compound; symmetry; method; remark; result; experimental value
O6 Ti1 W2; Fdd2, orthorhombic; r2SCAN+U; -; V/N 12.6 Å³/atom; -
sudburyite (PdSb); -; r2SCAN+rVV10; -; V/N 20.4 Å³/atom; volume = 20.10 Å³/atom (diffraction)
Sr2TaP2; P42/mnm; DFT-r2SCAN; -; "maximum local magnetic moment 0.20 μB; saturation magnetic polarisation Js 0.00 T; modulus of the electron spin polarization P(EF) 0.00 %; energy advantage of parallel spin alignment over the best alternative arrangement -15 meV per magnetic atom"; -
Cr1 O5 Sr2 Y1; P4/nmm, tetragonal; r2SCAN+U; -; mass density 5.16 g/cm³; -
Fe1 Ni2 Re1; Pmma, orthorhombic; DFT-r2SCAN; -; V/N 11.8 Å³/atom; -
Ba2 O6 Pt1 Si1; P4_1, tetragonal; DFT-r2SCAN; -; "mass density 5.37 g/cm³; formation energy with respect to competing phases 117 meV per atom; atomisation energy per atom 5.52 eV atom⁻¹"; -
Ga2 Nb3; P4/mbm, tetragonal; DFT-r2SCAN; -; total magnetic moment per atom 0.00 μB per atom; -
Cu3 O5 V1; P-1, triclinic; r2SCAN+U; -; "maximum local magnetic moment 0.71 μB; saturation magnetic polarisation Js 0.00 T; energy advantage of parallel spin alignment over the best alternative arrangement -41 meV per magnetic atom"; -
Pd5 Te4; P2, monoclinic; r2SCAN+rVV10; -; E_f -0.35 eV atom⁻¹; -
SrSnO; P21/m; DFT-r2SCAN; -; V/N 21.8 Å³/atom; -
rock salt LiBr (210) surface; Fm-3m, cubic; DFT-r2SCAN; -; surface energy per unit area 0.23 J m⁻²; -
Ga2 Mo1 Si1; C2, monoclinic; DFT-r2SCAN; -; E_f -0.16 eV atom⁻¹; -
BaLaO2; Fd-3m; DFT-r2SCAN; -; E_f -2.94 eV atom⁻¹; -
double perovskite Ca2NiWO6; -; r2SCAN+U; -; "mass density 6.05 g/cm³; formation energy with respect to competing phases -3 meV per atom"; -
Ga1 O2 Si1; P1, triclinic; DFT-r2SCAN; -; "mass density 3.57 g/cm³; formation energy with respect to competing phases 64 meV per atom; atomisation energy per atom 5.50 eV atom⁻¹; electronic density of states at the Fermi level N(EF) 0.10 per eV per atom"; -
O2 Sr1 (010) surface; Cmmm, orthorhombic; DFT-r2SCAN; -; surface energy per unit area 0.10 J m⁻²; -
ScTiSbO6; P21; r2SCAN+rVV10; -; "mass density 5.11 g/cm³; formation energy with respect to competing phases 5 meV per atom; atomisation energy per atom 6.09 eV atom⁻¹"; -
F1 Ga1 Pt2 Se5; Pmm2, orthorhombic; r2SCAN+rVV10; -; E_f -0.82 eV atom⁻¹; -
IrMo3Te5; P-1; r2SCAN+rVV10; the magnetic order is undecided; "maximum local magnetic moment 0.23 μB; saturation magnetic polarisation Js 0.01 T; modulus of the electron spin polarization P(EF) 14 %; energy advantage of parallel spin alignment over the best alternative arrangement -1 meV per magnetic atom"; -
Ca2 Ga2 O5; Ima2, orthorhombic; r2SCANh; -; E_f -2.65 eV atom⁻¹; -
N3 Nb1 Sn1 Sr1; Pnma, orthorhombic; DFT-r2SCAN; -; total magnetic moment per atom 0.00 μB per atom; -
Ag1 In1 S2; P6_3mc, hexagonal; DFT-r2SCAN; -; "mass density 5.49 g/cm³; formation energy with respect to competing phases 30 meV per atom; atomisation energy per atom 3.34 eV atom⁻¹"; Ag1 In1 S2 (chalcopyrite, I-42d): density = 5 g/cm³ (X-ray)
Cs4 In1 Li1 Sn3; Cc, monoclinic; DFT-r2SCAN; -; "mass density 4.18 g/cm³; formation energy with respect to competing phases -12 meV per atom; atomisation energy per atom 2.20 eV atom⁻¹"; -
As2TeSe2; R-3m; r2SCAN+D4; -; E_f 0.04 eV atom⁻¹; -
Pd6BiSe2; I4mm; DFT-r2SCAN; -; total magnetic moment per atom 0.00 μB per atom; -
C1 N1 Nb2; P6_3/mmc, hexagonal; DFT-PBEsol; -; E_f -0.97 eV atom⁻¹; -
Co1 Fe1 Mn1 (001) surface; Cmcm, orthorhombic; DFT-r2SCAN; -; surface energy per unit area 2.18 J m⁻²; -
Ba3 Cl2 Mo2 O5; I4/mmm, tetragonal; DFT-HSE06; -; total magnetic moment per atom 0.00 μB per atom; -
Fe2 O8 Zn5; R3m, rhombohedral; r2SCAN+U; -; "modulus of rigidity (G) 49 GPa; elastic modulus (E) 134 GPa"; -
Mn1 O3 Se1; Pnma, orthorhombic; r2SCAN+U; -; "mass density 4.87 g/cm³; formation energy with respect to competing phases 10 meV per atom"; -
Mn4Fe5; I4/mmm; DFT-r2SCAN; -; total magnetic moment per atom 1.43 μB per atom; -
Ag5 N1 O1 P1 Sb1; P-1, triclinic; r2SCAN+rVV10; -; E_f -0.37 eV atom⁻¹; -